Q: What does DFT-PBE give for the (1 0 0) face of orthorhombic lithium metagermanate (Li₂GeO₃) in Cmc2₁, No. 36 (9.7 Å film)?
A: The calculated lowest direct bandgap is 3.670 eV.
As measured, bulk Li2GeO3 (Cmc21) has an optical gap of 6.0 eV.

Q: What does DFT-r2SCAN give for the (1 1 0) face of orthorhombic O₂SZn₃ in Cmc2₁, No. 36 (10.2 Å film)?
A: The calculated lowest direct bandgap is 2.202 eV.

Q: What does DFT-HSE06 give for the (110) surface of half-Heusler LiCdAs in F-43m (6.7 Å film)?
A: The calculated lowest direct bandgap is 1.192 eV.

Q: What does DFT-r2SCAN give for monoclinic GeRu₂Si in P2₁, No. 4?
A: The calculated lowest direct bandgap is 0.332 eV.
Measurements on RuSi0.5Ge0.5 (alloy, P213) find a band gap of 0.2 eV (electrical transport).

Q: What does DFT-r2SCAN give for the (010) surface of YScO3 in P21/m (7.5 Å film)?
A: The calculated lowest direct bandgap is 3.939 eV.

Task: estimate the DFT-HSE06 result for the (11-20) surface of CdHgSTe in R3m (8.7 Å film).
Answer: calculated lowest direct bandgap 1.699 eV

Task: estimate the HSE06@PBE result for the (11-20) face of rhombohedral PbS₂Zn in R3m, No. 160 (3.9 Å film).
Answer: calculated lowest direct bandgap 2.884 eV

Q: What does HSE06@PBE give for tetragonal hafnium dioxide (HfO₂) in P4₂/nmc, No. 137?
A: The calculated lowest direct bandgap is 6.548 eV.
In the lab, HfO2 (monoclinic, P21/c) shows a smallest direct gap of 5.61 eV (powder, 300 K, diffuse reflectance).

Q: What does AM05 give for CuPt-ordered AlAs₂Ga?
A: The calculated lowest direct bandgap is 0.989 eV.

Q: What does HSE06@PBE give for the (11-20) face of rhombohedral Cd₂SSe in R3m, No. 160 (6.4 Å film)?
A: The calculated lowest direct bandgap is 2.375 eV.

Task: estimate the DFT-HSE06 result for the (10-10) face of trigonal Pb₂SeSnTe₂ in P-3m1, No. 164 (11.8 Å film).
Answer: calculated lowest direct bandgap 0.879 eV

Task: estimate the DFT-r2SCAN result for the (001) surface of LaLuO3 in P21/m (13.3 Å film).
Answer: calculated lowest direct bandgap 3.239 eV
In the lab, LaLuO3 (Pnma) shows an optical gap of 5.6 eV (at an unstated temperature, on a single crystal).

Task: estimate the HSE06@PBE result for the (11-20) face of trigonal AlGaIn₂N₄ in P3m1, No. 156 (5.1 Å film).
Answer: calculated lowest direct bandgap 1.568 eV

Task: estimate the DFT-PBEsol result for orthorhombic Ge₂N₂O in Cmc2₁, No. 36.
Answer: calculated lowest direct bandgap 2.848 eV

Q: What does DFT (LDA) give for the (1 1 0) face of coloradoite (mercury(II) telluride) (9.4 Å film)?
A: The calculated lowest direct bandgap is 0.512 eV.
Measurements on bulk HgTe (zincblende, F-43m) find a band gap of 0.0 eV (298 K, zero-gap, direct).

Task: estimate the DFT-r2SCAN result for the (0 1 0) face of columbite titanium(IV) oxide (8.4 Å film).
Answer: calculated lowest direct bandgap 3.005 eV
Experimentally, bulk TiO2 (anatase, I41/amd) has a smallest direct gap of 3.98 eV (experiment quoted from earlier work).

Q: What does DFT-PBE give for the (11-20) surface of B3N2P in P3m1 (5.5 Å film)?
A: The calculated lowest direct bandgap is 1.099 eV.

Task: estimate the DFT-PBE result for the (0 1 0) face of monoclinic As₄Ga₃In₂Sb in Cm, No. 8 (8.4 Å film).
Answer: calculated lowest direct bandgap 1.202 eV

Task: estimate the PBE+D3(BJ) result for monoclinic aluminum trichloride (AlCl₃) in C2/m, No. 12.
Answer: calculated lowest direct bandgap 5.156 eV

Q: What does DFT-HSE06 give for the (1 1 0) face of rock-salt lead monoselenide in Fm-3m, No. 225 (13.2 Å film)?
A: The calculated lowest direct bandgap is 1.491 eV.
Experimentally, bulk PbSe (rocksalt, Fm-3m) has a smallest direct gap of 0.29 eV (300 K, direct).

Q: What does DFT-PBE give for rhombohedral Al₄AsPSb₂ in R3m, No. 160?
A: The calculated lowest direct bandgap is 0.401 eV.

Task: estimate the PBE+D3 result for the (0 1 0) face of beta-bismuth(III) fluoride (3.6 Å film).
Answer: calculated lowest direct bandgap 4.238 eV

Q: What does DFT-HSE06 give for a 2D form of tetradymite-type Sb₂SeTe₂ in R-3m, No. 166 (2 layers)?
A: The calculated lowest direct bandgap is 0.661 eV.
Measurements on bulk Sb2SeTe2 (R-3m) find a band gap of 0.34 eV (296 K, optical transmission).

Task: estimate the DFT-HSE06 result for orthorhombic silicon monophosphide.
Answer: calculated lowest direct bandgap 1.994 eV
As measured, it has a band gap of 1.71 eV.

Q: What does HSE06@PBE give for the (1 0 0) face of orthorhombic AlInN₂ in Pna2₁, No. 33 (5.8 Å film)?
A: The calculated lowest direct bandgap is 2.442 eV.
Measurements on Al0.5In0.5N (alloy, wurtzite, P63mc) find an optical gap of 2.56 eV (film, sputtered on sapphire, degenerate n-type 10^20-10^21 cm-3, Burstein-Moss shifted).

Q: What does PBEsol+D3(BJ) give for Sb4SSeTe4 in Pm?
A: The calculated lowest direct bandgap is 0.376 eV.

Q: What does HSE06@PBE give for trigonal SSeW in P-3m1, No. 164?
A: The calculated lowest direct bandgap is 2.232 eV.
Measurements on SSeW (alloy, P63/mmc) find an optical gap of 1.77 eV (1 layer, micro-photoluminescence peak).

Task: estimate the DFT-r2SCAN result for rhombohedral In₂SSe in R3m, No. 160.
Answer: calculated lowest direct bandgap 0.889 eV

Task: estimate the PBE+D3(BJ) result for a 2D form of monoclinic MoS₄W in Cm, No. 8 (1 layer).
Answer: calculated lowest direct bandgap 1.794 eV
Measurements on bulk MoS4W (alloy, P63/mmc) find a smallest direct gap of 1.92 eV (80 K, reflectance).

Q: What does PBE+D2 give for a 2D form of rhombohedral SSb₂SeTe in R3m, No. 160 (1 layer)?
A: The calculated lowest direct bandgap is 1.087 eV.

Task: estimate the PBE+D3(BJ) result for a (10-10)-oriented film of cadmium(II) selenide (CdSe) (about 15 Å thick, with Te for the outermost Se).
Answer: calculated lowest direct bandgap 0.689 eV

Q: What does HSE06@PBE give for a 2D form of rhombohedral Bi₂SeTe₂ in R-3m, No. 166 (2 layers)?
A: The calculated lowest direct bandgap is 0.823 eV.
Experimentally, bulk Bi2SeTe2 (R-3m) has a band gap of 0.29 eV (maximum of Bi2Te3-Bi2Se3 alloy series, near this composition).